Computed values

Within DFT-PBEsol, tetragonal InAlAg₂La in I4mm (periodic 3/3 multilayer) is found to have a ΔE_f of -0.34 eV/atom. orthorhombic BiInNiCo in Pmn2₁ was studied in PET-OMat-S (machine-learned potential), where its ΔE_f equals 0.11 eV/atom. Within DFT-PBEsol, tetragonal Ga₂Co₂Mn₂TiZr in P4̄m2 (periodic 1/1 multilayer) is found to have a ΔE_f of -0.31 eV/atom. Within DFT (r2SCAN), B11 AgTi is found to have a ΔE_f of -0.06 eV/atom. Experimentally, it has a formation enthalpy of -0.01658 eV/atom (powder, direct synthesis calorimetry). ScCo3B2 in P6/mmm was studied in PET-OMat-S (machine-learned potential), where its ΔE_f equals -0.54 eV/atom. orthorhombic PdRuY in Imma was studied in PET-OMat-S (machine-learned potential), where its ΔE_f equals -0.51 eV/atom. hexagonal Rh₃PuB₂ in P6/mmm was studied in DFT-PBEsol, where its ΔE_f equals -0.66 eV/atom. tetragonal Pd₂Zr₂Hf₂AgMg in P4mm (periodic 1/1 multilayer) was studied in DFT-PBEsol, where its ΔE_f equals -0.41 eV/atom. Within DFT-PBEsol, monoclinic Cu₂SiS₃ in Cc is found to have a ΔE_f of -0.50 eV/atom. AgCu2 in Cmcm was studied in BLYP (remark: doubtful: it includes the strain energy of another functional's geometry), where its ΔE_f equals 0.14 eV/atom. tetragonal GaIr₂W in P4/mmm was studied in MS-B86bl (remark: doubtful: it includes the strain energy of another functional's geometry), where its ΔE_f equals -0.39 eV/atom. Within hybrid DFT (HSE06), tetragonal Cu₂MoTaTi₂ in P4mm (periodic 1/1 multilayer) is found to have a ΔE_f of -0.13 eV/atom.